Calculated properties

PN2Cl5 (P1); HSE06+D3(BJ) (remark: without LO-TO splitting); highest zone-center phonon frequency 2473 cm⁻¹
Fr2LuAgBr6 (No. 225), uniaxially strained by -0.75% along [110]; B1WC (remark: doubtful: the step to a band edge, which was taken from another method's bands, may not hold here); computed band gap 4.01 eV
Nb3CuAu2Zn6 (No. 65); optB88-vdW; volume 15.4 Å³ per atom
1T-SnSe2 (P-3m1); r²SCAN+D3(BJ) (remark: doubtful: two programs disagree under rVV10); mean lattice thermal conductivity at 300 K 6.950 W/(m K); lattice thermal conductivity along the c axis at 300 K 1.345 W/(m K); mean lattice thermal conductivity at 300 K with a single isotope of each element 7.083 W/(m K) [expt.: thermal conductivity = 6.9 W/(m K) (single crystal, in the basal plane, 300 K, laser flash), thermal conductivity = 0.9 W/(m K) (single crystal, along c, 300 K, laser flash)]
HfNbO4 (I-4m2), at 8 GPa; GGA-PBEsol; volume 12.8 Å³ per atom
SbF3 (No. 40); BEEF-vdW; volume 18.1 Å³ per atom [expt.: volume = 16.76 Å³/atom (diffraction)]
BP (No. 194); r²SCAN+rVV10; lattice constant a 3.202 Å; lattice constant c 7.935 Å; density 1.969 g/cm³; mean distance to the nearest neighbour 1.849 Å; mean distance from P to its 3 nearest neighbours 1.849 Å [expt.: BP (cubic, F-43m): density = 2.97 g/cm³]
Mg4STe3 (No. 8); r²SCAN+SOC; hole mass (harmonic mean over directions) 0.462 m_e